DFT results

Bi2ZnK4 (No. 166) by SCAN+rVV10 => V/N 43.4 Å^3/atom; vs experiment: Bi2ZnK4 (C2221): volume 40.82 Å³/atom (293 K, diffraction)
Ga3Ag2Ca (No. 191) by PET-MAD-S 1.6 (machine-learned potential) => compression modulus 69 GPa
VZr2CN (No. 5) by r2SCAN-L => N(E) within ~0.2 eV of EF 0.462 states/eV per atom
Li2NaAs (No. 160), keeping the NaLi2P lattice by LDA+SOC (remark: doubtful: the gap is so narrow that the bands may be crossed or inverted) => calculated energy band gap 0.12 eV
NiRu2Mo (No. 123) by r²SCAN => min. optical phonon freq. at Γ (imag. as negative) 108.9 1/cm
Cu2LaMg (No. 194) by MS-B86bl => N(E) within ~0.2 eV of EF 0.734 states/eV per atom
BiNiHf (No. 216), -1.5% (110) biaxial strain by SevenNet-0 (machine-learned potential) => min. optical phonon freq. at Γ (imag. as negative) 118.5 1/cm
γ-CuTi (No. 129), -2.4% (100) biaxial strain by WC => calculated energy band gap 0.00 eV
WTiSi (No. 107) by vdW-DF2 => V/N 15.9 Å^3/atom
WZrGe2Si2 (No. 99) by WC => N(E) within ~0.2 eV of EF 0.302 states/eV per atom
ScK2O6Cl (No. 225) by SCAN+rVV10 => me* 0.68 m_e
SrMg2Sn2 (I4/mmm) by GGA-PBEsol => min. optical phonon freq. at Γ (imag. as negative) 41.38 1/cm, 300 K lattice-scattering resistivity in the basal plane 54.57 uOhm cm, ρph(300 K) along c 60.43 uOhm cm, electron-phonon coupling constant λ 0.568, electron MFP at 300 K 5.891 nm
Pb3Mg2S3Se2 (No. 166) by r²SCAN => min. optical phonon freq. at Γ (imag. as negative) 34.15 1/cm, isotropic average of the lattice thermal conductivity tensor at 300 K 1.021 W m-1 K-1, κ_lat ⊥ c at 300 K 1.031 W m-1 K-1, κL along the c axis at 300 K 1.002 W m-1 K-1, average κL at 300 K (isotopically pure) 1.023 W m-1 K-1
Sn3Ge2Te10 (P-3m1) by rVV10 => formation energy per atom -0.06 eV/atom
SnLiCsBr4Cl2 (No. 5) by rev-vdW-DF2 => formation energy per atom -1.40 eV/atom
BiInSb2Se6 (Imm2) by r²SCAN => crystal density 6.522 g/cm^3, average distance from each atom to its closest neighbor 2.875 Å, lattice parameter a 4.165 Å, b-axis lattice constant 5.849 Å, length of lattice vector c 21.76 Å, ⟨d⟩ from the Se site to its 6 NNs 3.002 Å
Pd2Co3La (No. 65) by r2SCAN+SOC => calculated energy band gap 0.00 eV
CuAl2-type NiTa2, +3% (001) biaxial strain by r2SCAN+SOC => N(E) within ~0.2 eV of EF 0.855 states/eV per atom, energy relative to the unstrained structure 36.66 meV/atom, mean biaxial stress (tension positive) 12.01 GPa
Ru3Mo (No. 194) by GGA-PBEsol => formation energy per atom -0.06 eV/atom
BaIn2Ga2 (I4/mmm), +3.6% biaxial strain in the (110) plane by PET-MAD-S 1.6 (machine-learned potential) => V/N 27.1 Å^3/atom
CaSbN (No. 11) by GAM => V/N 22.0 Å^3/atom
ordered Mg0.2Cd0.8S0.4Te0.6 (No. 160) by r²SCAN => formation energy per atom -0.74 eV/atom
AlSn3C3N (Pm) by TASK => directionally averaged hole effective mass (harmonic mean) 0.365 m_e
V4Ba5O15 (No. 164) by PET-MAD-S 1.6+D3(BJ) (machine-learned potential) => min. optical phonon freq. at Γ (imag. as negative) -267.4 1/cm
1T-HfSe2 (No. 164), +0.5% uniaxial strain parallel to [0001] by r2SCAN+D3(BJ) (remark: without LO-TO splitting) => highest phonon wavenumber at q = 0 (without LO–TO splitting) 223 1/cm
Ti3VC2Ga2 (No. 156) by r2SCAN+rVV10 => N(E) within ~0.2 eV of EF 0.414 states/eV per atom
InAuSb2 (P3m1), on the lattice of InGaSb2 by HSE06 => calculated energy band gap 0.00 eV
c-BN, +3.6% [001] uniaxial strain, lateral dimensions fixed by PBEsol+D3 => min. optical phonon freq. at Γ (imag. as negative) 1027 1/cm
TiWSiGe3 (No. 38) by GGA-PBEsol => min. optical phonon freq. at Γ (imag. as negative) 124.6 1/cm, electron-phonon coupling constant λ 0.298, electron MFP at 300 K 10.09 nm
CoTa2 (No. 140), -3% equibiaxial strain in (001), other strain components zero by PET-OMAD-S (machine-learned potential) => energy relative to the unstrained structure 44.94 meV/atom, mean biaxial stress (tension positive) -17.38 GPa
In2Co (No. 140) by optB88-vdW (remark: doubtful) => N(E) within ~0.2 eV of EF 0.845 states/eV per atom
Pb2PtCaO6 (No. 65), +3% uniaxial strain parallel to [100] by MACE-MPA-0 (machine-learned potential) => energy relative to the unstrained structure 5.805 meV/atom, applied uniaxial stress (σ > 0 for tension) 4.204 GPa